DFT (r2SCAN) gives BiVO4 in Cmmm, no. 65 (remark: doubtful: it includes the strain energy of another functional's geometry) a formation energy of -1.80 eV/atom.
DFT-PBEsol gives In2AlP3 in I-4m2, no. 119 a volume of 24.0 Å³/atom.
LAK predicts that GaBP2 in R3m (-1.5% biaxial strain in the (0001) plane) has an energy relative to the unstrained cell of 6.263 meV/atom and a mean in-plane stress, positive in tension of -3.994 GPa.
DFT (r2SCAN) gives HfNb3N4 in Pm-3m, no. 221 a bulk modulus of 316 GPa.
Experimentally, unstrained ZnO (P63mc) has a bulk modulus of 143 GPa. PET-MAD-S 1.6 (machine-learned potential) predicts that ZnO in Fm-3m, no. 225 (cell parameters taken from NiO) has a bulk modulus of 303 GPa.
Experimentally, HfOs (Pm-3m) has a = 3.239 Å (diffraction). DFT-PBEsol predicts that B2 HfOs has a density of 18.33 g/cm³, a mean distance to the nearest neighbour of 2.789 Å, a lattice constant a of 3.221 Å and a mean distance from the Os site to its 8 nearest neighbours of 2.789 Å.
Experiment gives Pd (Fm-3m) a shear modulus of 44 GPa (fcc), a Young's modulus of 121 GPa (isotropic mean value), a C11 of 224 GPa (single crystal, 298 K), a C12 of 175.2 GPa (280 K), a C44 of 71.73 GPa (single crystal, 300 K) and a Poisson's ratio of 0.393 (polycrystal, 291 K, pure, cast). GFN1-xTB (tight binding) predicts that fcc Pd has a shear modulus (Hill average) of 8.47 GPa, a Young's modulus (Hill average) of 24.93 GPa, an elastic constant C11 of 151.0 GPa, an elastic constant C12 of 148.4 GPa, an elastic constant C44 of 22.52 GPa and a Poisson's ratio (Hill average) of 0.472.
optB86b-vdW gives CsCr2O6 in Fd-3m, no. 227 (cell parameters taken from CsMo2O6) a net magnetic moment of 0.11 μB/atom.
PW91 predicts that SbB3N4 in Pmm2, no. 25 has a density of states within about 0.2 eV of the Fermi level of 0.216 states/eV per atom.
DFT (r2SCAN) predicts that a sheet of Al2BN3 has a lowest optical phonon at the zone centre (negative if imaginary) of 201.2 cm⁻¹.
optB88-vdW gives WVS4 in P-6m2, no. 187 a density of states within about 0.2 eV of the Fermi level of 0.376 states/eV per atom, a spin polarisation near the Fermi level of -31.70 % and a largest spin moment on one atom of 0.584 μB.
Experimentally, GaP (F-43m) has a volume of 20.24 Å³/atom (diffraction). DFT-PBE predicts that wurtzite GaP in P63mc has a volume of 21.3 Å³/atom.